Compound	Space group	Case	Functional	Bulk modulus [GPa]	experiment
SiNb₂N₃	P3̄m1, No. 164	-	MACE-MPA-0 (machine-learned potential)	290	-
BiBa₂NbO₆	P4/mmm, No. 123	-	SevenNet-l3i5 (machine-learned potential)	106	-
HAlO2	Pmn21	-	r2SCAN+D4+SOC	179	bulk modulus 162.9 GPa (single crystal, Brillouin scattering)
cesium lead chloride	Pm3̄m, No. 221	on the lattice of CsHgCl3	PET-OMat-S (machine-learned potential)	47	unstrained CsPbCl3 (cubic perovskite, Pm-3m): bulk modulus 20.5 GPa (single crystal, 323 K, adiabatic, Hill average from single-crystal elastic constants, ultrasonic pulse)
Zn₄GeS₆	Cc, No. 9	-	MACE-MPA-0 (machine-learned potential)	47	-
H2FeSeO5	C2/c	-	MACE-MPA-0 (machine-learned potential)	45	-
HfSnCl₈	P2, No. 3	-	PET-OMat-S+D3(BJ) (machine-learned potential)	11	-
ordered InAs₀.₅Sb₀.₅	P4̄m2, No. 115	-	PBEsol+D3(BJ)+SOC	53	-
ordered NbW₀.₅Mo₀.₅	Pmm2, No. 25	-	MACE-MPA-0 (machine-learned potential)	259	-
anti-NiAs-type niobium nitride	-	-	PET-OMAD-S (machine-learned potential)	303	NbN (hexagonal epsilon, P63/mmc): bulk modulus 373 GPa (ceramic, 300 K, ultrasonic measurements)
MgCd₂Te₃	P6₃mc, No. 186	-	DFT (PBE)	35	-
alpha-quartz germanium dioxide	-	-	SevenNet-0 (machine-learned potential)	35	bulk modulus 39.1 GPa (α-quartz)
Mg3CdCu4O8	Amm2	-	SevenNet-0 (machine-learned potential)	92	-
Mn₃Fe₃Zr₂N₂	P4̄m2, No. 115	-	MACE-MPA-0 (machine-learned potential)	147	-
ordered MgTe₀.₅Se₀.₅	P6̄m2, No. 187	-	DFT (PBE)	52	-
Pd2CoNiO4	P2/m	-	PET-OMat-S (machine-learned potential)	171	-